DFT results

In2AlGaTe6 (space group P1); MACE-MPA-0 (machine-learned potential); bulk modulus B0: 21 GPa
cubic perovskite YAlO3; r²SCAN+rVV10; bulk modulus B0: 226 GPa; vs measured: YAlO3 (Pnma): bulk modulus = 200.4 GPa
MnAg (space group Pm-3m), on the lattice of CdAg; SevenNet-0 (machine-learned potential); bulk modulus B0: 30 GPa
VSe2 (space group P-3m1); PBE+D3(BJ) (remark: not the ground state); bulk modulus B0: 41 GPa; vs measured: bulk modulus = 46.5 GPa (1T trigonal, 300 K, high-pressure powder x-ray diffraction)
ordered Sc0.6In0.2Ga0.2N (space group R3m, no. 160); SevenNet-0 (machine-learned potential); bulk modulus B0: 188 GPa
Zr2AgNi (space group P4/mmm); DFT-PBEsol; bulk modulus B0: 124 GPa
Ge1 Mg1 Sr1 (space group F-43m, no. 216), keeping the CaMgGe lattice; vdW-DF-cx; bulk modulus B0: 55 GPa
Al1 P3 Sb2 (space group P-3m1, no. 164); DFT (LDA); bulk modulus B0: 91 GPa
Ag1 Ge1 Y1 (space group P-62m, no. 189); DFT (r2SCAN); bulk modulus B0: 91 GPa
cubic perovskite CsCdCl3; DFT-PBEsol; bulk modulus B0: 36 GPa
C2 Ta1 V1 (space group P4/mmm, no. 123), keeping the TaNbC2 lattice; optB88-vdW; bulk modulus B0: 201 GPa
Pd; DFT-PBEsol; bulk modulus B0: 205 GPa; vs measured: bulk modulus = 176 GPa (cast)